DFT results

According to revPBE, SiC₃O₈ in P3m1 has a hole mass (harmonic mean over directions) of 1.478 m_e.
At the DFT-LDA level, ZrHfSi₂O₈ in I4̄m2 ((001) plane strained biaxially by -1.5%) shows a lattice constant a of 6.444 Å, a lattice constant c of 5.989 Å, a density of 6.061 g/cm³, a mean distance to the nearest neighbour of 1.689 Å, a shortest distance from Zr to its first shell of neighbours of 2.071 Å and a longest distance from Zr to its first shell of neighbours of 2.263 Å.
At the PET-OMat-S (machine-learned potential) level, RhPt₃Al₆ intermetallic in P3m1 (remark: without LO-TO splitting) shows a highest zone-center phonon frequency of 349 cm⁻¹.
According to SevenNet-l3i5 (machine-learned potential), the chromium manganese gallium nitride CrMn₂GaN in P4/mmm (P4/mmm site ordering, fraction of unlike pairs = 33%) has a shear modulus (Hill average) of 91.31 GPa, a Young's modulus (Hill average) of 235.8 GPa, a highest zone-centre vibration of the computed cell of 761.0 cm⁻¹, an energy relative to the Pmm2 order of 3.706 meV/atom, a Poisson's ratio (Hill average) of 0.291 and a longitudinal speed of sound in a polycrystal of 6.418 km/s.
According to rev-vdW-DF2, ordered PtSe₁.₇₅Te₀.₂₅ in Cm ((001) plane strained biaxially by -2.4%) has a calculated band gap of 0.00 eV.
At the SevenNet-l3i5 (machine-learned potential) level, PtAuIn₄ intermetallic in R3̄m shows an elastic constant C44 of 12.56 GPa.
At the DFT (PBE) level, cesium sodium indium chloride (Cs₂NaInCl₆) in Fm3̄m ((001) plane strained biaxially by -0.8%) shows a calculated band gap of 3.21 eV. In the lab, unstrained Cs2NaInCl6 (Fm-3m) shows an optical gap of 4.9 eV (powder, UV-vis absorption).
According to HSE06@PBE, cubic SrF2 in Fm-3m (+0.8% biaxial strain in the (110) plane) has a calculated band gap of 9.03 eV.
At the r2SCAN meta-GGA level, TaZrCN in P4/mmm (+1.6% uniaxial deformation along [001], cell otherwise fixed) shows a density of states within about 0.2 eV of the Fermi level of 0.333 states/eV per atom, a mean Fermi velocity of 8.650 10⁵ m/s, an energy relative to the unstrained cell of 4.870 meV/atom and a uniaxial stress, positive in tension of 8.702 GPa.
According to DFT (PBEsol), MnFePt6 in P4/mmm (+1% biaxial strain in the (100) plane) has a volume of 14.6 Å³ per atom.
At the r2SCAN meta-GGA level, Ag₃Cu₂PdSn₂ intermetallic in R3m shows a density of states within about 0.2 eV of the Fermi level of 0.276 states/eV per atom.
According to r2SCAN meta-GGA, SnTiSrBaO₆ in Pmmm (remark: without LO-TO splitting) has a highest zone-center phonon frequency of 768 cm⁻¹.